Calculated properties

Within DFT (PBE), a free-standing 2D crystal of NbTaAl2Te8 (remark: doubtful: it includes the strain energy of another functional's geometry) is found to have an E_mix (reference: AlNbTe4 and AlTaTe4 sheets of the same type) of -0.533 meV/atom. trigonal CdTi5Y3Si6 (space group P31m, no. 157) was studied in DFT (r2SCAN) (remark: doubtful: it includes the strain energy of another functional's geometry), where its excess enthalpy over a mechanical mixture of P-3m1 YTi2Si2 and P-3m1 YCd2Si2 equals -1.531 meV/atom. B substituting for Ge in GeSi2C2Sn (space group P3m1) (1 in 4) was studied in PET-OMat-S (machine-learned potential), where its ΔE_sub equals -1.13 eV. A neutral vacancy on the gold sublattice (VAu) in cubic AuPt7 (space group Fm-3m, no. 225) (Au-rich limit, 32-atom supercell) was studied in DFT (r2SCAN), where its ΔEf equals 0.20 eV. orthorhombic Al2CuCo (100) (space group Pmn21, no. 31) (8.3 Å thin film) was studied in DFT (PBEsol), where its density of states within about 0.2 eV of the Fermi energy equals 0.380 states/eV per atom. monoclinic VTaO5 (010) (space group P21/m, no. 11) (7.5 Å thin film) was studied in DFT (PBE), where its ionization potential equals 6.66 eV. Within RPBE, FeB-type hafnium monosilicide is found to have a calculated VBM–CBM gap of 0.00 eV. Experiment gives bulk Y2O3 (Ia-3) a band gap of 5.6 eV (approximate value). Within HSE06@PBE, the (0001) surface of A-type Y2O3 (space group P-3m1) (5.9 Å film) is found to have a calculated VBM–CBM gap of 5.54 eV. Within DFT (LDA), a neutral vacancy on the tin sublattice (VSn) (4-fold site) in monoclinic Sn2Si3C2Ge3 (space group Cm, no. 8) (periodic cell with 30 atoms) is found to have a largest displacement magnitude among host-lattice atoms of 0.606 Å. Within DFT (PBE), rhombohedral AuPd (11-20) (space group R-3m, no. 166) (8.5 Å thin film) is found to have a density of states within about 0.2 eV of the Fermi energy of 1.005 states/eV per atom. The (001) surface of tetragonal BaO2 (space group I4/mmm) (13.5 Å film) was studied in DFT (r2SCAN), where its EA equals 1.81 eV. A neutral arsenic antisite on the manganese site (AsMn) in tetragonal MnKAs (space group P4/nmm, no. 129) (periodic cell with 24 atoms) was studied in DFT (PBE), where its density of states within about 0.4 eV of the Fermi energy equals 0.234 states/eV per atom, its degree of spin polarisation around EF equals -41.77 %, its total magnetic moment per cell equals 4.035 Bohr magnetons and its maximum site-projected spin moment equals 3.885 Bohr magnetons. B2 PdMn (110) (space group Pm-3m, no. 221) (13.0 Å thin film) was studied in DFT (PBEsol) (remark: not the ground state), where its work function Φ equals 4.62 eV. Within DFT (PBEsol), tetragonal Co2FeMn (space group P4mm, no. 99) (remark: doubtful) is found to have a density of states within about 0.2 eV of the Fermi energy of 1.499 states/eV per atom, a mean magnitude of the group velocity on the Fermi surface of 2.599 10⁵ m/s, a degree of spin polarisation around EF of -16.48 %, a Voigt–Reuss–Hill shear modulus of 130.0 GPa, an E_VRH of 311.1 GPa and a stiffness matrix element C11 of 405.9 GPa. A sheet of InGaS2 was studied in r2SCAN+D4 (remark: doubtful), where its ionization potential equals 6.77 eV. The (010) surface of In2AlP3 (space group Cc) (12.2 Å film) was studied in DFT (PBEsol), where its ionization potential equals 5.40 eV. The (10-10) surface of Ta2NbC3 (space group P-3m1) (10.9 Å film) was studied in DFT (PBEsol), where its mean nearest-neighbour distance equals 2.114 Å, its film thickness (nucleus to nucleus) equals 9.676 Å and its shortest nearest-neighbor distance equals 2.011 Å. The (001) surface of FeB-type TiSi (space group Pnma) (7.4 Å film) was studied in DFT (LDA), where its surface energy σ equals 2.86 J/m^2. In the lab, GeSe (orthorhombic layered, Pnma) shows an ionisation energy of 5.48 eV (XPS). Within DFT (PBEsol), a free-standing 2D crystal of orthorhombic germanium(II) selenide (3-layer) is found to have an ionization potential of 4.58 eV. A free-standing 2D crystal of BiSbSe3 was studied in SCAN, where its ionization potential equals 5.93 eV. Within GFN1-xTB (tight binding), monoclinic AlGaIn2P3As (space group Cm, no. 8) is found to have a cell volume per atom of 23.9 Å³/atom. A neutral tin antisite on the bismuth site (SnBi) in trigonal Bi2SnSb2Te7 (space group P-3m1, no. 164) (36-atom supercell, referenced to the pure elements) was studied in PET-OMat-S+D3(BJ) (machine-learned potential), where its ΔEf equals -0.21 eV. Within DFT (LDA), a free-standing 2D crystal of TiZrTe3Se (remark: doubtful: it includes the strain energy of another functional's geometry) is found to have an enthalpy of formation of -0.80 eV per atom. Neutral interstitial nitrogen (N_i) in tetragonal ZrHfCN (space group P4/mmm, no. 123) (periodic cell with 32 atoms) was studied in r2SCAN+SOC, where its density of states within about 0.4 eV of the Fermi energy equals 0.215 states/eV per atom. Within DFT (PBEsol), trigonal zinc germanium dinitride (11-20) (space group P3m1, no. 156) (4.8 Å thin film) is found to have an ionization potential of 5.67 eV. Within DFT (LDA), orthorhombic GaSBr (space group Pmmn, no. 59) (remark: doubtful) is found to have a directionally averaged hole effective mass (harmonic mean) of 0.646 m_e. A sheet of HfSSe (space group P3m1) (3 layers) was studied in DFT (LDA) (remark: doubtful), where its ionization potential equals 5.83 eV. GaAl3Sb4 (space group Pm) was studied in WC (remark: doubtful: it includes the strain energy of another functional's geometry), where its enthalpy of formation equals -0.13 eV per atom. Within HSEsol, a substitutional chromium impurity at the tungsten site (CrW) in a sheet of WSSe (25% Cr-doped) (remark: doubtful) is found to have an EA of 3.89 eV. Within HSE06@PBE, the (11-20) surface of MgZnSSe (space group P3m1) (8.1 Å film) is found to have a calculated lowest direct band-gap energy E_dir of 3.529 eV. The (110) surface of L10 FePt (space group P4/mmm) (9.5 Å film) was studied in MACE-MPA-0 (machine-learned potential), where its surface energy σ equals 2.05 J/m^2. Within PET-OMat-S+D3(BJ) (machine-learned potential), a sheet of Mo3WS4Se4 (remark: doubtful: the cell and its end members may not have kept one structure) is found to have an E_mix (reference: WSSe and MoSSe sheets of the same type) of 0.060 meV/atom.